CdZn6Se7 (space group No. 160), neutral interstitial O atom (O_i), 42-atom simulation cell, with respect to the elemental phases / DFT-r2SCAN / energy of formation 0.10 eV
V2CrS6 (space group No. 12) / DFT-r2SCAN (remark: doubtful: it includes the strain energy of another functional's geometry) / formation energy -0.94 eV atom⁻¹
TiV (space group P4/nmm), Zr substituting for Ti, 1 in 16 / DFT-r2SCAN / a-axis length 3.074 Å / c lattice constant 6.527 Å / average distance from the dopant site to its 13 nearest neighbors 2.959 Å / change in cell volume per atom 1.080 %
AgMnO4 (silver permanganate) (space group No. 14) / DFT-r2SCAN / a-axis length 5.566 Å / b lattice parameter 8.270 Å / c lattice constant 8.689 Å / density ρ 4.662 g/cm3 / avg. NN distance rNN 1.712 Å / β (conventional cell) 126.1 degrees [measured: a = 5.64 Å (diffraction, on the paper's own axes), density 4.49 g/cm³ (monoclinic)]